DFT results

At the hybrid DFT (HSE06) level, orthorhombic ZrTiGe2O8 (Cmm2) shows an a-axis length of 6.381 Å, a unit cell dimension b of 6.491 Å, a lattice constant c of 6.017 Å, a calculated density of 5.495 g/cm³, a mean nearest-neighbour (NN) spacing of 1.911 Å and a shortest interatomic contact of 1.868 Å.

At the DFT-PBEsol level, substitutional Ag on the Ru site in B2 ruthenium monosilicide (1 in every 16 substituted) shows a density of states N(E) averaged over approximately EF ± 0.4 eV of 0.277 states/eV per atom.

At the DFT-PBEsol level, substitutional Sr on the Ca site (7-fold site) in trigonal calcium digermanide (P-3m1) (1 in every 12 substituted) shows a substitution energy E_sub of 0.05 eV.

At the DFT (r2SCAN) level, monoclinic IrPt5Pd4Si5 (C2) (dopants close together) (remark: doubtful: the cells may differ in a second way, such as a distortion that only some of them made, so their differences needn't come from the stated change) shows an E_int of the pair (< 0 for attraction) of -0.071 eV.

At the DFT (r2SCAN) level, a neutral N vacancy (site 4 of 7) in Ga6Al2N7P (P3m1) (48-atom cell, from the pure elements) shows an energy of formation of 4.16 eV.

According to r2SCAN+SOC, cubic Cu3Sn (Pm-3m) has an average volume per atom of 14.0 Å^3/atom. Measurements on Cu3Sn (Cmcm) find a volume of 14.29 Å³/atom (293 K, diffraction).

At the r2SCAN+SOC level, the (001) surface of BaPdZn2 (Cmcm) (7.6 Å film) (remark: doubtful: it includes the strain energy of another functional's geometry) shows a surface energy of 0.73 J/m².

According to DFT (r2SCAN), RhPdNiAl (F-43m) has an a-axis length of 5.942 Å.

According to DFT (r2SCAN), the (010) facet of monoclinic Sr3Pd2Sn3 (C2/m) (7.0-Å-thick slab) has a density of states N(E) averaged over approximately EF ± 0.2 eV of 0.595 states/eV per atom.

According to DFT (r2SCAN), MoPd7Rh (Fmm2) has a calculated density of 11.80 g/cm³, a mean nearest-neighbour (NN) spacing of 2.664 Å, an a-axis length of 3.859 Å, a unit cell dimension b of 11.76 Å, a lattice constant c of 11.72 Å and an average distance d_avg from Pd to the 12 nearest atoms of 2.763 Å.

At the DFT-PBEsol level, substitutional Ti on the Ge site in A15 triniobium germanide (Pm-3n) (1 in every 8 substituted) shows a density of states N(E) averaged over approximately EF ± 0.4 eV of 1.012 states/eV per atom.

At the HSE06+D3(BJ) level, substitutional Br on the Se site (site 1 of 5) in monoclinic Sn3GeS3Se5 (Pm) (1 in every 10 substituted) shows a computed largest energy gap near the Fermi level of 0.992 eV and a computed gap between the highest occupied and lowest unoccupied levels of 0.000 eV.

At the DFT (r2SCAN) level, the (101) facet of tetragonal V5Mo4Rh (P4/mmm) (8.9-Å-thick slab) shows a vacuum work function of 3.65 eV.

According to DFT-PBEsol, a neutral vanadium monovacancy in rhombohedral Ta2V3Ni (R-3m) (pure-element reservoirs, 24-atom supercell) has an energy of formation of 2.48 eV.

At the PET-OMat-S (machine-learned potential) level, monoclinic Ba4Zn2BiSb3 (Cm) shows a polycrystalline shear modulus in the Voigt-Reuss-Hill approximation of 14.31 GPa, a Young's modulus (Voigt–Reuss–Hill average) of 36.74 GPa, a highest Γ-point phonon frequency of the simulation cell of 136.3 cm-1, a Ba2ZnBi2–Ba2ZnSb2 mixing energy (Cmc21 endmembers as reference) of -0.475 meV atom⁻¹, a Poisson's ratio (Voigt–Reuss–Hill average) of 0.284 and a polycrystalline P-wave velocity of 2.939 km/s.

At the r2SCAN+rVV10 level, the (110) facet of tetragonal CoPtCuAl5 (P4mm) (10.0-Å-thick slab) shows a magnetic moment per atom of 0.09 μB per atom.

At the DFT-PBEsol level, a (110) slab of NbRuRhAl (around 8 angstroms thick, outermost aluminum swapped out for copper) shows a density of states N(E) averaged over approximately EF ± 0.2 eV of 0.737 states/eV per atom.

At the DFT (r2SCAN) level, neutral antisite S on the Bi sublattice in monoclinic ScBi2S4Br (C2/m) (48-atom host supercell) shows a net spin magnetic moment per cell of 1 Bohr magnetons and a largest local magnetic moment (spin contribution) of 0.226 Bohr magnetons.

At the EV93 level, the (100) facet of orthorhombic BaMgS2 (Pnma) (7.1-Å-thick slab) shows an IP of 4.80 eV.

According to BEEF-vdW, neutral antisite Co on the Mn sublattice in cubic MnRuCoGa (F-43m) (pure-element reservoirs, 32-atom supercell) (remark: doubtful: it includes the strain energy of another functional's geometry) has an energy of formation of 0.85 eV.

According to HSE06+SOC, the neutral H interstitial in tetragonal Cs2PbCl2At2 (I4/mmm) (35-atom host supercell) has a net spin magnetic moment per cell of 0.983 Bohr magnetons and a magnitude of the largest atomic orbital magnetic moment of 0.012 Bohr magnetons.

According to DFT (LDA), tetragonal Na2MgSnSe4 (I-4) has a computed Eg^dir of 1.501 eV.

At the DD-PBE0 level, CsMg4As3 (P4/mmm) shows a computed largest energy gap near the Fermi level of 1.872 eV and a computed gap between the highest occupied and lowest unoccupied levels of 1.872 eV.

According to DFT (LDA), substitutional Na on the Si site in tetragonal zirconium(IV) silicate (I41/amd) (1 in every 6 substituted) has a net spin magnetic moment per cell of 3 Bohr magnetons and a largest local magnetic moment (spin contribution) of 0.794 Bohr magnetons.

At the DFT (r2SCAN) level, HfZr2Ni4Ge2Si2 (Immm) shows an E_f of -0.83 eV/atom.

According to DFT-PBEsol, tetragonal Sr4BiTe2Br (I4/mmm) has an E_f of -1.60 eV/atom.

At the DFT (r2SCAN) level, substitutional P on the B site in AlB2-type yttrium diboride (1 in every 16 substituted) shows a substitution energy E_sub of -1.27 eV.

According to DFT (LDA), the neutral Cs self-interstitial in tetragonal Cs2MgCdP2 (P-4m2) (pure-element reservoirs, 24-atom supercell) (remark: doubtful: it includes the strain energy of another functional's geometry) has an energy of formation of 2.46 eV.

According to hybrid DFT (HSE06), substitutional In on the Cd site in orthorhombic CdZn2S3 (Imm2) (1 in every 5 substituted) has a computed largest energy gap near the Fermi level of 2.301 eV and a computed gap between the highest occupied and lowest unoccupied levels of 0.000 eV.

At the hybrid DFT (HSE06) level, orthorhombic La3CuO6 (Cmc21) shows a computed largest energy gap near the Fermi level of 2.970 eV, a computed gap between the highest occupied and lowest unoccupied levels of 2.175 eV and a largest local magnetic moment (spin contribution) of 0.948 Bohr magnetons.

At the HISS level, the (010) surface of LaYO4 (Cm) (4.0 Å film) shows a computed Eg^dir of 5.271 eV.

At the hybrid DFT (HSE06) level, the (001) surface of ScGe (Pnma) (8.1 Å film) shows a computed electronic band gap of 0.00 eV.